Simulation summary

According to r²SCAN, BaScAgSe3 in P21/m (+0.8% biaxial strain in the (001) plane) has an a-axis lattice constant of 8.410 Å, a length of lattice vector b of 4.188 Å, a unit-cell edge length c of 9.415 Å, a calculated density of 5.533 g/cm^3, an average nearest-neighbor distance ⟨dNN⟩ of 2.767 Å and a shortest Ba–neighbor distance in the first coordination shell of 3.274 Å.
According to r²SCAN, tetragonal PdHf in P4/nmm ((110) in-plane biaxial strain of +3%) has an a-axis lattice constant of 3.419 Å, a unit-cell edge length c of 6.467 Å, a calculated density of 12.53 g/cm^3, an average nearest-neighbor distance ⟨dNN⟩ of 2.720 Å, a shortest Hf–neighbor distance in the first coordination shell of 2.720 Å and a longest Hf bond length in the first coordination shell of 3.419 Å.
According to r²SCAN, trigonal CrTa₂Ba₃O₉ in P3̄m1 has an a-axis lattice constant of 5.725 Å, a unit-cell edge length c of 7.021 Å, a calculated density of 8.082 g/cm^3, an average nearest-neighbor distance ⟨dNN⟩ of 2.174 Å, a shortest Cr–neighbor distance in the first coordination shell of 2.036 Å and a longest Cr bond length in the first coordination shell of 2.036 Å.
According to GGA-PBEsol, hexagonal AgBr in P6₃mc (at a pressure of 3 GPa) has an a-axis lattice constant of 4.327 Å, a unit-cell edge length c of 6.634 Å, a calculated density of 5.798 g/cm^3, an average nearest-neighbor distance ⟨dNN⟩ of 2.589 Å and an average distance from the Ag site to its 4 nearest neighbors of 2.601 Å. Measurements on AgBr (rock-salt, Fm-3m) at ambient pressure find a density of 6.473 g/cm³.
At the GGA-PBEsol level, PdRu6Sn4 in P3m1 (at 6 GPa) shows an a-axis lattice constant of 4.353 Å, a unit-cell edge length c of 10.74 Å, a calculated density of 11.19 g/cm^3, an average nearest-neighbor distance ⟨dNN⟩ of 2.590 Å, a shortest Sn–neighbor distance in the first coordination shell of 2.529 Å and a longest Sn bond length in the first coordination shell of 2.995 Å.
At the r²SCAN level, tetragonal AlPd₆Ta in P4/mmm shows an a-axis lattice constant of 3.910 Å, a unit-cell edge length c of 7.795 Å, a calculated density of 11.79 g/cm^3, an average nearest-neighbor distance ⟨dNN⟩ of 2.755 Å, a shortest Ta–neighbor distance in the first coordination shell of 2.751 Å and a longest Ta bond length in the first coordination shell of 2.765 Å.
According to HSE, orthorhombic WBa₂O₅ in Pnma ((001) in-plane biaxial strain of +1.5%) has an a-axis lattice constant of 7.555 Å, a length of lattice vector b of 5.813 Å, a unit-cell edge length c of 11.38 Å, a calculated density of 7.154 g/cm^3, an average nearest-neighbor distance ⟨dNN⟩ of 2.089 Å and a shortest Ba–neighbor distance in the first coordination shell of 2.596 Å. In experiments on WBa2O5 (Pnma), a = 7.383, b = 5.714, c = 11.47 Å (single crystal, single-crystal X-ray diffraction, on the paper's own axes).
At the r2SCAN+D3(BJ) level, monoclinic VNb₃Se₁₀ in Pm ((001) in-plane biaxial strain of +2%) shows an a-axis lattice constant of 8.299 Å, a length of lattice vector b of 5.007 Å, a unit-cell edge length c of 8.734 Å, a calculated density of 5.124 g/cm^3, an average nearest-neighbor distance ⟨dNN⟩ of 2.382 Å and a shortest Nb–neighbor distance in the first coordination shell of 2.276 Å.
According to HSE, trigonal SnPb₅Se₆ in P3̄m1 (uniaxial strain ε = +3% along [0001]) has an a-axis lattice constant of 4.302 Å, a unit-cell edge length c of 21.94 Å, a calculated density of 7.691 g/cm^3, an average nearest-neighbor distance ⟨dNN⟩ of 3.078 Å, a shortest Sn–neighbor distance in the first coordination shell of 3.035 Å and a longest Sn bond length in the first coordination shell of 3.035 Å.
At the GGA-PBEsol level, orthorhombic Ni₄PdCo₂Pt in Pmmm (uniaxial strain ε = -0.5% along [100]) shows an a-axis lattice constant of 3.569 Å, a length of lattice vector b of 3.616 Å, a unit-cell edge length c of 7.191 Å, a calculated density of 11.71 g/cm^3, an average nearest-neighbor distance ⟨dNN⟩ of 2.532 Å and a shortest Ni–neighbor distance in the first coordination shell of 2.530 Å.
At the r²SCAN level, Sc2TiZnN in P4/mmm (-4.5% uniaxial strain along [001]) shows an a-axis lattice constant of 4.415 Å, a unit-cell edge length c of 3.955 Å, a calculated density of 4.678 g/cm^3, an average nearest-neighbor distance ⟨dNN⟩ of 2.267 Å, a shortest Ti–neighbor distance in the first coordination shell of 1.977 Å and a longest Ti bond length in the first coordination shell of 1.977 Å.
According to r²SCAN, monoclinic Sn₂Fe₂Ag₄Se₇S in Pm (at a pressure of 2 GPa) has an a-axis lattice constant of 6.819 Å, a length of lattice vector b of 8.078 Å, a unit-cell edge length c of 7.241 Å, a calculated density of 5.685 g/cm^3, an average nearest-neighbor distance ⟨dNN⟩ of 2.436 Å and a shortest S–neighbor distance in the first coordination shell of 2.294 Å.
At the r2SCAN+D3(BJ) level, rhombohedral Sn₂PSe₂ in R3̄m (uniaxial strain ε = +0.8% along [112̄0]) shows an a-axis lattice constant of 3.870 Å, a unit-cell edge length c of 28.03 Å, a calculated density of 5.814 g/cm^3, an average nearest-neighbor distance ⟨dNN⟩ of 2.718 Å, a shortest Sn–neighbor distance in the first coordination shell of 2.709 Å and a longest Sn bond length in the first coordination shell of 2.765 Å.
According to GGA-PBEsol, tetragonal SnPt₆Co in P4/mmm has an a-axis lattice constant of 3.917 Å, a unit-cell edge length c of 7.880 Å, a calculated density of 18.51 g/cm^3, an average nearest-neighbor distance ⟨dNN⟩ of 2.721 Å, a shortest Co–neighbor distance in the first coordination shell of 2.705 Å and a longest Co bond length in the first coordination shell of 2.770 Å.
According to HSE, tetragonal AgLuS₂ in I4₁md (at a pressure of 6 GPa) has an a-axis lattice constant of 5.279 Å, a unit-cell edge length c of 11.31 Å, a calculated density of 7.309 g/cm^3, an average nearest-neighbor distance ⟨dNN⟩ of 2.632 Å, a shortest Lu–neighbor distance in the first coordination shell of 2.624 Å and a longest Lu bond length in the first coordination shell of 2.648 Å.
According to r²SCAN, orthorhombic InAu₄ in Imma (remark: doubtful: the k-mesh, or the interpolation on it, may be too coarse) has an a-axis lattice constant of 4.267 Å, a length of lattice vector b of 5.723 Å and a unit-cell edge length c of 15.21 Å.